Calculated properties

compound & symmetry & system & experiment & method & remark & computed smallest direct gap [eV] \\
\hline
Mo2SeTe3 & P3m1 & +2% uniaxial strain along [0001], other dimensions held & - & PBE+rVV10L & - & 0.736 \\
AlGaAsSb & R3m, no. 160 & biaxially strained by +2% in the (10$\bar{1}$0) plane & - & HSE06@PBE & - & 0.720 \\
tin(IV) sulfide & I$\bar{4}$2d, no. 122 & biaxially strained by -4.5% in the (100) plane & unstrained SnS2 (P-3m1): smallest direct gap 2.88 eV (optical measurement) & HSE06@PBE & - & 2.423 \\
AlInYN$_{3}$ & Imm2, no. 44 & pressure: 4 GPa & - & HSE06@PBE & - & 2.568 \\
Ga3ScAl2N6 & P31m & - & - & LDA & - & 3.007 \\
Ge$_{3}$Si$_{5}$ & P3m1, no. 156 & biaxially strained by -0.5% in the (0001) plane & - & GW (G₀W₀@PBE) & - & 1.260 \\
InSc$_{5}$N$_{6}$ & C2/m, no. 12 & biaxially strained by +1% in the (100) plane & - & HSE06 & - & 2.401 \\
magnesium telluride & P6$_{3}$mc, no. 186 & pressure: 4.5 GPa & MgTe (F-43m) at ambient pressure: band gap 3.5 eV (quoted in the Experimental column of Table 1) & HSE06@PBE & - & 3.631 \\
NaSrP & P-62m & +1% biaxial strain in the (0001) plane & - & PBEsol & - & 1.196 \\
KNiPS4 & P42/mnm & - & - & r2SCAN & - & 1.222 \\
SnPb$_{4}$Se$_{5}$ & I4/mmm, no. 139 & - & - & HSE06 & - & 0.381 \\
Rb$_{6}$ClBr$_{5}$ & C2/m, no. 12 & biaxially strained by -1% in the (100) plane & - & r²SCAN+D4 & - & 4.998 \\
CdZnSSe & P3m1 & +3.6% uniaxial strain along [0001], other dimensions held & Cd0.5Zn0.5S0.5Se0.5 (wurtzite, P63mc): band gap 2.45 eV (film, 300 K, optical transmission) & HSEsol & - & 1.367 \\
lithium calcium germanate & I$\bar{4}$2m, no. 121 & biaxially strained by -1% in the (001) plane & - & GW (G₀W₀@PBE) & - & 6.771 \\
Ge$_{4}$SnSiN$_{8}$ & R3m, no. 160 & - & - & r2SCAN & - & 2.060 \\
tungsten diselenide & - & two-dimensional (2D) nanosheet, biaxially strained in plane by +1% & - & GFN1-xTB (tight binding) & - & 1.887 \\
cesium manganese iodide & P6$_{3}$/mmc, no. 194 & biaxially strained by +2% in the (0001) plane & - & PBE & - & 1.917 \\
AgLiCl$_{2}$ & R$\bar{3}$m, no. 166 & +1.6% axial strain in the [1$\bar{1}$00] direction & - & optB88-vdW & - & 3.074 \\
sodium iodide & Fm$\bar{3}$m, no. 225 & - & band gap 5.9 eV (300 K, Tl-activated scintillator) & PBEsol+D3 & - & 3.960 \\
monoclinic InGaO3 & C2/m & - & band gap 3.3 eV (β-Ga2O3 type, approximate) & HSE06@PBE & - & 2.738 \\
Al$_{2}$HgS$_{4}$ & P$\bar{4}$2m, no. 111 & - & - & HSEsol & - & 2.468 \\
Ge$_{3}$Sn$_{3}$N$_{8}$ & Pm, no. 6 & - & - & TPSS & - & 0.951 \\
monoclinic sodium hydroxide & - & -1.5% axial strain in the [010] direction & - & HSE06 & - & 4.780 \\
MoWO$_{6}$ & P4cc, no. 103 & biaxially strained by +2% in the (110) plane & - & revPBE & - & 0.305 \\
BiGe$_{2}$SbS$_{5}$ & - & two-dimensional (2D) nanosheet & - & HSE06@PBE & - & 1.121 \\
sodium niobium oxide & Amm2, no. 38 & - & NaNbO3 (Pbcm): smallest direct gap 4.45 eV (295 K, spectroscopic ellipsometry) & PBEsol & - & 2.909 \\
barium zinc tungstate & Fm$\bar{3}$m, no. 225 & +2.4% axial strain in the [110] direction & - & GW (G₀W₀@PBE) & - & 4.431 \\
Al$_{2}$PAs & R3m, no. 160 & [1$\bar{1}$00] axis strained by -1.5%, remaining dimensions unchanged & - & PBE+D4 & - & 2.239 \\
monoclinic hafnia & - & - & smallest direct gap 5.61 eV (monoclinic, powder, 300 K, diffuse reflectance) & LDA & - & 3.927 \\
tetragonal magnesium orthotitanate & - & -4.5% (001) biaxial strain, out-of-plane dimension fixed & - & AM05 & - & 3.548 \\
SiGe & P-6m2 & -2% uniaxial strain along [11-20] & - & PBEsol & doubtful: the gap is so narrow that the bands may be crossed or inverted & 0.441 \\
GeSiO4 & Cmmm & +2% uniaxial strain along [100], other dimensions held & - & GW (G₀W₀@PBE) & - & 4.798 \\